With r2SCAN+rVV10, we obtain for Cd3Zn3S4Te2 (space group P3m1) a calculated maximum gap around the Fermi energy of 0.860 eV and a calculated energy separation between the highest filled and lowest empty states of 0.860 eV.
Calculations on the point defect S_i^× in HfSSe (space group P3m1) (45 atoms/cell) with DFT-LDA yield a calculated maximum gap around the Fermi energy of 0.231 eV and a calculated energy separation between the highest filled and lowest empty states of 0.231 eV.
Calculations on SnSi4C5 (space group P3m1) with DFT (PBEsol) yield a calculated maximum gap around the Fermi energy of 0.881 eV and a calculated energy separation between the highest filled and lowest empty states of 0.881 eV.
Calculations on W substituting for In in chalcopyrite CuInS2 (space group I-42d) (1 in 10) with HSE06 hybrid DFT yield a calculated maximum gap around the Fermi energy of 0.584 eV, a calculated energy separation between the highest filled and lowest empty states of 0.342 eV, a net spin magnetization integrated over the cell of 1 Bohr magnetons and a maximum atom-resolved spin moment of 0.596 Bohr magnetons. In experiments on undoped CuInS2 (I-42d), the band gap is 1.39 eV (powder, diffuse reflectance).
Calculations on the point defect Se_Te in NaAu3TiTe4 (space group P-43m) (with 6.25% selenium) with TPSSh yield a calculated maximum gap around the Fermi energy of 1.202 eV and a calculated energy separation between the highest filled and lowest empty states of 1.202 eV.
Calculations on Ge substituting for Zn in ZnTe (space group P6422) (1 in 12) with r2SCANh yield a calculated maximum gap around the Fermi energy of 1.280 eV and a calculated energy separation between the highest filled and lowest empty states of 1.280 eV. As measured, undoped ZnTe (cubic, F-43m) has a band gap of 2.26 eV (300 K).
Calculations on the point defect Ge_Sn (site 2 of 2) in Sr9Sn3O2 (space group P-3m1) (1/6 substitution) with HSE06 hybrid DFT yield a calculated maximum gap around the Fermi energy of 0.346 eV and a calculated energy separation between the highest filled and lowest empty states of 0.346 eV.
Calculations on the point defect Cu_i^× in Co4B6O13 (space group I-43m) (46 atoms/cell) with r2SCAN+rVV10 (remark: not the ground state) yield a calculated maximum gap around the Fermi energy of 1.039 eV and a calculated energy separation between the highest filled and lowest empty states of 1.039 eV.
With HSE06 hybrid DFT, we obtain for Zr substituting for Mg in MgCN2 (space group R-3m) (1 in 16) a calculated maximum gap around the Fermi energy of 3.466 eV, a calculated energy separation between the highest filled and lowest empty states of 1.496 eV, a net spin magnetization integrated over the cell of 2 Bohr magnetons and a maximum atom-resolved spin moment of 1.127 Bohr magnetons.
Calculations on Nb substituting for Ta in BaTa2As2O11 (space group R-3m) (12.5% Nb) with HSE06 hybrid DFT yield a calculated maximum gap around the Fermi energy of 4.297 eV and a calculated energy separation between the highest filled and lowest empty states of 4.297 eV.
With r2SCAN meta-GGA, we obtain for chalcopyrite ZnSiAs2 (space group I-42d) a calculated maximum gap around the Fermi energy of 1.427 eV and a calculated energy separation between the highest filled and lowest empty states of 1.427 eV. Experimentally, it has a band gap of 1.7 eV (chalcopyrite, 300 K, direct).
With HSE06 hybrid DFT, we obtain for the point defect B_Fe in rhombohedral BFO (1/8 substitution) a calculated maximum gap around the Fermi energy of 3.457 eV, a calculated energy separation between the highest filled and lowest empty states of 3.457 eV, a net spin magnetization integrated over the cell of 5 Bohr magnetons and a maximum atom-resolved spin moment of 4.070 Bohr magnetons.